| Crystal | Symmetry | System | Theory | Remark | Result | expt. |
|---|---|---|---|---|---|---|
| orthorhombic HfTi3O8 (hafnium titanium oxide) | Immm, orthorhombic | - | SevenNet-l3i5 (machine-learned potential) | - | formation energy -3.13 eV per atom | - |
| Sn2Ge2SeTe3 | Cm | +0.8% uniaxial strain along [001] | r²SCAN | - | hole mass (harmonic mean over directions) 0.173 m_e | - |
| MgSnSeTe | P-6m2 | - | r2SCAN+D3(BJ) | doubtful | volume 35.4 Å³ per atom | - |
| CuI (copper iodide) | - | sheet, +3% uniaxial strain in its plane, at right angles to a shortest lattice vector | PBE | - | electron affinity 2.74 eV | - |
| monoclinic InGa2Al3P6 (indium gallium aluminum phosphide) | Pm, monoclinic | +0.5% biaxial strain in the (010) plane | PBEsol | - | lattice constant a 5.537 Å; lattice constant b 3.895 Å; lattice constant c 11.80 Å; density 3.398 g/cm³; mean distance to the nearest neighbour 2.381 Å; shortest distance from Ga to its first shell of neighbours 2.360 Å | - |
| WMoO6 | P4/nmm | P4/nmm order with 100% unlike pairs | HSE06 | - | computed band gap 1.24 eV | - |
| orthorhombic Hf2Ti5N7 (hafnium titanium nitride) | Immm, orthorhombic | -3.6% biaxial strain in the (001) plane | rSCAN | - | density of states within about 0.4 eV of the Fermi level 0.352 states/eV per atom | - |
| tetragonal ZrPtGe (zirconium platinum germanide) | P4/nmm, tetragonal | - | PET-MAD-S 1.6 (machine-learned potential) | - | energy relative to the F-43m order 476.5 meV/atom | - |
| Mn2FePtNi4 | Pmm2 | -1.5% biaxial strain in the (010) plane | PBEsol | - | net magnetic moment 1.25 μB per atom | - |
| monoclinic Ge1 Pd1 Pt3 Si3 | Pm, monoclinic | -2% uniaxial strain along [100] | SevenNet-l3i5 (machine-learned potential) | - | volume 15.7 Å³ per atom | - |
| monoclinic Ga1 In4 N1 Sb4 | Cm, monoclinic | - | MACE-MPA-0 (machine-learned potential) | - | lowest optical phonon at the zone centre (negative if imaginary) 37.87 cm⁻¹ | - |
| monoclinic As5 Ga4 In2 P1 | Pm, monoclinic | - | PET-MAD-S 1.6 (machine-learned potential) | - | shear modulus (Hill average) 35.71 GPa; Young's modulus (Hill average) 89.73 GPa; Poisson's ratio (Hill average) 0.257; Vickers hardness (empirical estimate) 5.392 GPa; longitudinal speed of sound in a polycrystal 4.566 km/s; transverse speed of sound in a polycrystal 2.613 km/s | - |
| cubic Zn3Bi2 intermetallic | Pn-3m, cubic | - | PBE | - | density 7.145 g/cm³; mean distance to the nearest neighbour 2.851 Å; lattice constant a 6.584 Å; mean distance from the Zn site to its 4 nearest neighbours 2.851 Å | - |
| Co2NiCu2 | Imm2 | - | EAM (force field) | - | bulk modulus 158 GPa | - |
| cubic SrTiO3 | - | at 6 GPa | PBEsol | - | lowest optical phonon at the zone centre (negative if imaginary) 87.05 cm⁻¹; mean electronic relative permittivity 6.307; long-wavelength refractive index (mean over directions) 2.511; birefringence (extraordinary less ordinary index) 0.000 | SrTiO3 (Pm-3m) at ambient pressure: refractive index 2.417 (at 580 nm); SrTiO3 (cubic perovskite, Pm-3m) at ambient pressure: electronic permittivity 5.1 (single crystal, ellipsometry); SrTiO3 (phase not stated) at ambient pressure: size of the birefringence 0.0024 (single crystal, fully 18O-substituted, approximate low-temperature maximum, under 1.40 kV/cm along [110], rotating analyzer) |
| monoclinic In3GaTe4 (indium gallium telluride) | Pm, monoclinic | - | r2SCAN+D3(BJ) | - | formation energy -0.43 eV per atom | - |
| SiC | P63/mmc | - | PBE | - | formation energy 0.51 eV per atom | SiC (cubic, beta, F-43m): formation enthalpy -65.3 kJ/mol, or -0.338 eV/atom (298.15 K) |
| BiCl3 (bismuth chloride) | - | sheet | PBEsol | without LO-TO splitting | highest zone-center phonon frequency 250 cm⁻¹ | - |
| orthorhombic MnCoP (manganese cobalt phosphide) | Pnma, orthorhombic | -1.5% biaxial strain in the (100) plane, other dimensions held | PBEsol | - | density of states within about 0.4 eV of the Fermi level 0.544 states/eV per atom; spin polarisation near the Fermi level -9.88 %; largest spin moment on one atom 2.392 μB; energy relative to the unstrained cell 9.109 meV/atom; mean in-plane stress, positive in tension -9.213 GPa | - |
| monoclinic In1 Li1 O6 P2 | C2, monoclinic | - | LDA | doubtful: it includes the strain energy of another functional's geometry | formation energy -2.09 eV per atom | - |
| tetragonal HfZrO4 (hafnium zirconium oxide) | P-4m2, tetragonal | -1.5% biaxial strain in the (001) plane | LDA | - | volume 10.4 Å³ per atom | - |
| SiO2 | P6222 | - | MACE-MPA-0 (machine-learned potential) | - | energy relative to the Cc structure 11.89 meV/atom | - |
| rhombohedral GdYO2 (gadolinium yttrium oxide) | R3m, rhombohedral | -1% biaxial strain in the (0001) plane | PBE | - | strain normal to the (0001) plane 0.755 % | - |
| orthorhombic WVO4 (tungsten vanadium oxide) | Pmma, orthorhombic | spins ferromagnetic | PBE | - | lattice constant a 5.810 Å; lattice constant b 3.942 Å; lattice constant c 9.155 Å; density 4.732 g/cm³; mean distance to the nearest neighbour 1.871 Å | - |
| InGaN2 | P-4m2 | - | LDA | - | density 6.794 g/cm³; mean distance to the nearest neighbour 1.997 Å; lattice constant a 3.309 Å; lattice constant c 4.746 Å; mean distance from the N site to its 4 nearest neighbours 2.039 Å | - |
| rhombohedral PbSnAs2 (lead tin arsenide) | R3m, rhombohedral | at 4 GPa | PBE+D3 | - | computed band gap 0.00 eV | - |
| trigonal Ba2ZrVS6 (barium zirconium vanadium sulfide) | P-3m1, trigonal | +0.75% biaxial strain in the (11-20) plane | CHGNet 0.3.0 (machine-learned potential) | - | volume 25.2 Å³ per atom | - |
| hexagonal SnO2 (tin oxide) | P6222, hexagonal | - | HSE06 | - | computed smallest direct gap 3.746 eV | SnO2 (P42/mnm): band gap 3.6 eV (n-type) |
| Sr4HgCdGe2 | R-3m | - | PBEsol | - | lattice constant a 5.460 Å; lattice constant c 26.76 Å; density 5.830 g/cm³; mean distance to the nearest neighbour 3.332 Å; shortest distance from Hg to its first shell of neighbours 3.324 Å; longest distance from Hg to its first shell of neighbours 3.336 Å | - |
| high-temperature clinoenstatite (MgSiO3) | C2/c | +1.5% biaxial strain in the (001) plane | PBEsol | - | hole mass (harmonic mean over directions) 3.527 m_e | - |
| TiC | P63/mmc | +2% biaxial strain in the (10-10) plane | PET-OMat-S (machine-learned potential) | - | volume 12.4 Å³ per atom | unstrained TiC (Fm-3m): volume 10.13 Å³/atom (diffraction) |
| HfN | P-6m2 | - | PBEsol | - | density of states within about 0.2 eV of the Fermi level 0.746 states/eV per atom; mean Fermi velocity 3.497 10⁵ m/s; shear modulus (Hill average) 150.9 GPa; Young's modulus (Hill average) 379.1 GPa; energy relative to the rocksalt structure 405.8 meV/atom; Poisson's ratio (Hill average) 0.256 | HfN (cubic, Fm-3m): shear modulus 202 GPa, Poisson's ratio 0.25; HfN (fcc, Fm-3m): Young's modulus 530 GPa |